Calculated properties

[HSE06] Cu₂GeSe₃ [Cc, monoclinic], neutral selenium vacancy defect (VSe) (site 3 of 3), periodic cell with 36 atoms: theoretical widest gap in the density of states around E_F = 0.691 eV, theoretical HOMO-LUMO energy gap ΔE_HL = 0.691 eV [experiment: undoped Cu2GeSe3 (Cc): band gap = 0.81 eV (300 K, optical absorption edge)]
[PBEsol] ordered In₀.₇₅Ga₀.₂₅N [P-43m, cubic], neutral antisite indium on the gallium sublattice (InGa), periodic cell with 32 atoms: mean outward relaxation of the nearest neighbours around the defect = 0.170 Å, maximum host-atom displacement = 0.170 Å
[SevenNet-0 (machine-learned potential)] Zn2SiO4 [I-42d]: formation enthalpy = -2.06 eV per atom [experiment: Zn2SiO4 (willemite, R-3): formation enthalpy = -1584 kJ/mol (298 K)]
[HSE06@PBE] ordered Mg₀.₅Zn₀.₅Se, (11-20) film, ca. 10 Å thick: ionization energy = 6.61 eV